Calculated properties

formula	space group	system	theory	remark	result	expt.
SrRu2O6	P-31m, trigonal	substitutional nickel on the ruthenium site (NiRu), 1 in every 6 substituted	revM11	doubtful	computed widest gap in the density of states around E_F 5.221 eV; computed electronic gap between occupied and empty levels 5.221 eV	undoped SrRu2O6 (P-31m): band gap 0.4 eV (single crystal, 10 K, Ru L3 RIXS)
MgCd5S6	R3, rhombohedral	substitutional antimony on the sulfur site (SbS) (site 4 of 4), 16.7% Sb-doped	PBEsol+D3(BJ)	doubtful: the moment doesn't fit the electron count, so bands are partly filled on this k-mesh	computed widest gap in the density of states around E_F 0.470 eV; computed electronic gap between occupied and empty levels 0.000 eV	-
KHO	P21/c, monoclinic	neutral interstitial helium (He_{i}), 24 atoms per supercell	HSE06	-	computed widest gap in the density of states around E_F 5.576 eV; computed electronic gap between occupied and empty levels 5.576 eV	-
Ga6PAs5	Pmm2, orthorhombic	substitutional iron on the gallium site (FeGa) (site 1 of 4), 1 in every 24 substituted	HSE06	-	computed widest gap in the density of states around E_F 0.816 eV; computed electronic gap between occupied and empty levels 0.816 eV; net magnetic moment of the simulation cell (spin only) 5 Bohr magnetons; maximum site-projected spin moment 3.721 Bohr magnetons	-
silver tricyanomethanide	Ima2, orthorhombic	-	BEEF-vdW	doubtful: it relaxed to a cell whose proportions differ from the given one's by over 8%	computed widest gap in the density of states around E_F 3.607 eV; computed electronic gap between occupied and empty levels 3.607 eV	-
Cs2Li3I5	C2/m	Te substituting for I (3-fold site), 20% Te	HSE06	-	computed widest gap in the density of states around E_F 2.629 eV; computed electronic gap between occupied and empty levels 1.433 eV; net magnetic moment of the simulation cell (spin only) 1 Bohr magnetons; maximum site-projected spin moment 0.499 Bohr magnetons	-
B6P5As	Cm	-	GW (G₀W₀@r2SCAN)	-	computed widest gap in the density of states around E_F 1.867 eV; computed electronic gap between occupied and empty levels 1.867 eV	-
RbSc5Te8	C2/m, monoclinic	-	B1WC	-	computed widest gap in the density of states around E_F 1.187 eV; computed electronic gap between occupied and empty levels 1.187 eV	-
Ba4SrTe5	R-3m, rhombohedral	substitutional selenium on the tellurium site (SeTe) (site 2 of 3), 1 in every 20 substituted	HSE06	-	computed widest gap in the density of states around E_F 2.327 eV; computed electronic gap between occupied and empty levels 2.327 eV	-
GeAl2O4	Ama2, orthorhombic	substitutional cadmium on the aluminum site (CdAl), 1 in every 12 substituted	LDA	-	computed widest gap in the density of states around E_F 2.678 eV; computed electronic gap between occupied and empty levels 0.539 eV	-
Cs4Cu2SbBi	Amm2, orthorhombic	substitutional zinc on the copper site (ZnCu), 25% Zn-doped	HSE06	doubtful: a hybrid seldom loses a moment, so this one has probably kept a false state from its start	computed widest gap in the density of states around E_F 0.915 eV; computed electronic gap between occupied and empty levels 0.000 eV; net magnetic moment of the simulation cell (spin only) 0.000 Bohr magnetons; maximum site-projected spin moment 0.000 Bohr magnetons	-
Cd3Hg2ZnTe6	Pm, monoclinic	-	r2SCAN	-	computed widest gap in the density of states around E_F 0.508 eV; computed electronic gap between occupied and empty levels 0.508 eV	-
Mg4CdZnSe6	P2/m	neutral Cd vacancy, 48-atom cell	PBEsol	-	computed widest gap in the density of states around E_F 0.640 eV; computed electronic gap between occupied and empty levels 0.000 eV	-
BaCaZnSe3	Cmcm, orthorhombic	-	r2SCANh	-	computed widest gap in the density of states around E_F 2.873 eV; computed electronic gap between occupied and empty levels 2.873 eV	-
MnGa2O4	I-4	neutral Mn vacancy, 35-atom cell	HSE06	doubtful	computed widest gap in the density of states around E_F 1.806 eV	-
Cd6HgS4Se3	R3m	neutral S interstitial, 42-atom cell	HSE06	-	computed widest gap in the density of states around E_F 1.256 eV; computed electronic gap between occupied and empty levels 1.256 eV	-